Computed values

## Hf3SnO8 in P1
hybrid DFT (HSE06) results
computed minimum vertical gap between the valence and conduction bands: 5.37 eV
computed Eg (with SOC): 5.35 eV

## Ca3AsBr3 in Pm-3m
hybrid DFT (HSE06) results
computed minimum vertical gap between the valence and conduction bands: 2.53 eV
computed Eg (with SOC): 2.45 eV

## Zn3BeSe4 in P-43m
hybrid DFT (HSE06) results
computed minimum vertical gap between the valence and conduction bands: 2.99 eV
computed Eg (with SOC): 2.85 eV

## CdGeN2 in Pna21
hybrid DFT (HSE06) results
computed minimum vertical gap between the valence and conduction bands: 2.27 eV
computed Eg (with SOC): 2.26 eV

## CuIn3P2S2 in P-4m2
DFT (r2SCAN) results
computed minimum vertical gap between the valence and conduction bands: 0.29 eV

## CaIn2P2 in P63/mmc
hybrid DFT (HSE06) results
computed minimum vertical gap between the valence and conduction bands: 1.34 eV
computed Eg (with SOC): 1.16 eV

## Ca2Pt3O8 in R-3m
hybrid DFT (HSE06) results
computed minimum vertical gap between the valence and conduction bands: 3.07 eV

## InGa2N3 in Cmc2_1
hybrid DFT (HSE06) results
computed minimum vertical gap between the valence and conduction bands: 2.16 eV
computed Eg (with SOC): 2.16 eV

## AgGaTe2 (silver gallium telluride) in I-42d
DFT (r2SCAN) results
computed minimum vertical gap between the valence and conduction bands: 0.74 eV
experiment: band gap 1.32 eV

## SiO2 (silicon dioxide) in I-42d
DFT (r2SCAN) results
computed minimum vertical gap between the valence and conduction bands: 6.55 eV
experiment: SiO2 (P42/mnm): optical gap 8.75 eV (single crystal, 290 K, optical absorption threshold)

## ordered BeSnSb0.5P1.5 in C2
hybrid DFT (HSE06) results
computed minimum vertical gap between the valence and conduction bands: 1.14 eV
computed Eg (with SOC): 0.93 eV

## Zn2SiO4 in Pbca
hybrid DFT (HSE06) results
computed minimum vertical gap between the valence and conduction bands: 4.65 eV
experiment: Zn2SiO4 (willemite, R-3): band gap 5.4 eV

## Sc2TeO6 (scandium tellurate) in P321
hybrid DFT (HSE06) results
computed minimum vertical gap between the valence and conduction bands: 5.07 eV
computed Eg (with SOC): 4.97 eV

## monoclinic rubidium tantalate
DFT (r2SCAN) results
computed minimum vertical gap between the valence and conduction bands: 4.20 eV

## YIn(BO3)2 in R-3
hybrid DFT (HSE06) results
computed minimum vertical gap between the valence and conduction bands: 6.29 eV

## Ca5Ga2As6 in Pbam
hybrid DFT (HSE06) results
computed minimum vertical gap between the valence and conduction bands: 0.70 eV
computed Eg (with SOC): 0.69 eV

## Mg2ZnS3 in Cc
hybrid DFT (HSE06) results
computed minimum vertical gap between the valence and conduction bands: 4.14 eV

## GaSiO3 in P-31m
hybrid DFT (HSE06) results
computed minimum vertical gap between the valence and conduction bands: 5.44 eV
computed Eg (with SOC): 5.44 eV

## GdVO4 in I41/amd
hybrid DFT (HSE06) results
computed minimum vertical gap between the valence and conduction bands: 4.52 eV
computed Eg (with SOC): 4.52 eV

## Cd4OS3 in Pmn2_1
DFT (r2SCAN) results
computed minimum vertical gap between the valence and conduction bands: 1.14 eV

## SrAl2O4 in P21
r²SCAN+rVV10 results
computed minimum vertical gap between the valence and conduction bands: 4.96 eV
experiment: optical gap 6.5 eV (onset of fundamental absorption in VUV spectra)

## Bi2SeS2 in R-3m
hybrid DFT (HSE06) results
computed minimum vertical gap between the valence and conduction bands: 1.41 eV

## MgCrO4 (magnesium chromate) in Cmcm
hybrid DFT (HSE06) results
computed minimum vertical gap between the valence and conduction bands: 3.87 eV

## La2CrO6 in C2/c
hybrid DFT (HSE06) results
computed minimum vertical gap between the valence and conduction bands: 3.24 eV
experiment: band gap 2.39 eV (powder, diffuse reflectance absorption edge)